Computed values

When La₈Pd₅Pt (I4̄) is calculated with r²SCAN, the volume is 27.7 Å³/atom.
We ran r2SCAN+rVV10 on Sn2SeBrCl (P2/c) and found that its volume is 31.5 Å³/atom.
We ran r2SCAN+rVV10 on Cs₂LiBiBr₆ (Fm3̄m) and found that its volume is 33.9 Å³/atom.
We ran r²SCAN on Pd₆AgZn (P4/mmm) and found that its volume is 15.0 Å³/atom.
When Y₆Mg₅Sb (Cmmm) is calculated with r²SCAN, the volume is 27.1 Å³/atom.
When PrPtSb (P6₃mc) is calculated with r²SCAN, the volume is 24.9 Å³/atom.
We ran r²SCAN on Fe₈Co₂Zn (C2/m) and found that its volume is 11.7 Å³/atom.
When ZnMn10N8 (C2/m) is calculated with r²SCAN, the volume is 10.3 Å³/atom.
In the lab, SrSn2Se4 (Fdd2) shows a volume of 28.99 Å³/atom (293 K, diffraction). We ran r2SCAN+rVV10 on SrSn₂Se₄ (Cmcm) and found that its volume is 27.0 Å³/atom.
We ran r²SCAN on CdIn2F8 (C2/m) and found that its volume is 14.2 Å³/atom.
We ran r²SCAN on CaSnGeO₅ (C2/c) and found that its volume is 12.9 Å³/atom.
We ran r²SCAN on La3Pd4Ag2 (C2/m) and found that its volume is 22.7 Å³/atom.